Calculated properties

[HSE06 hybrid DFT] LaSeF (space group P63/mmc): theoretical smallest direct band-gap energy E_g,dir = 2.62 eV, theoretical E_g^SOC = 2.46 eV, crystallographic density D_x = 6.21 g/cm3, E_compound − E_competing phases = -10 meV atom⁻¹; vs observed: band gap 2.81 eV (powder, diffuse reflectance)
[HSE06 hybrid DFT] Mg1 Na2 O8 P2 Sr1 (space group C2/c, monoclinic): theoretical smallest direct band-gap energy E_g,dir = 7.12 eV